Simulation summary

Within LDA, BaNi₃ (space group R-3m, No. 166) (uniaxial [0001] strain of +2%) is found to have a mean atomic volume of 18.3 Å^3/atom.
Rh₄CuAl₅ (space group P-6m2, No. 187) was studied in PBEsol, where its mean atomic volume equals 13.8 Å^3/atom.
V₅Al (space group Cmmm, No. 65) (at p = 15 GPa) was studied in HISS, where its mean atomic volume equals 12.4 Å^3/atom.
PdIn (space group Pm-3m, No. 221) (uniaxial [110] strain of +0.8%) was studied in PBEsol, where its mean atomic volume equals 17.1 Å^3/atom.
TiAs2O6Br2 (space group P-3) was studied in r2SCAN+D3(BJ), where its mean atomic volume equals 16.6 Å^3/atom.
alpha-hexacelsian (BaAl₂Si₂O₈) was studied in rigid-ion Morse (force field), where its mean atomic volume equals 14.3 Å^3/atom. Experimentally, BaAl2Si2O8 (P21/c) has a volume of 14.35 Å³/atom (diffraction).
Within LDA, PdSnTe₄ (space group C2/m, No. 12) is found to have a mean atomic volume of 27.0 Å^3/atom.
BaCaAlAu₂ (space group I-4m2, No. 119) was studied in r2SCAN, where its mean atomic volume equals 26.5 Å^3/atom.
EuSnSeTe (space group R-3m, No. 166) was studied in PET-OMat-S (machine-learned potential), where its mean atomic volume equals 31.7 Å^3/atom.
Within vdW-DF2, BaS2 (space group I4/mcm) (+1.5% biaxial strain in the (001) plane) is found to have a mean atomic volume of 30.2 Å^3/atom. As measured, unstrained BaS2 (C2/c) has a volume of 29.04 Å³/atom (diffraction).
15R-SiC (space group R3m) (-1.6% uniaxial strain along [11-20]) was studied in SevenNet-l3i5 (machine-learned potential), where its mean atomic volume equals 10.4 Å^3/atom. When unstrained SiC (P3m1) is measured, the volume is 10.33 Å³/atom (diffraction).
In₃Ga₄As₇ (space group R3m, No. 160) was studied in PET-OMat-S+D3(BJ) (machine-learned potential), where its mean atomic volume equals 25.4 Å^3/atom.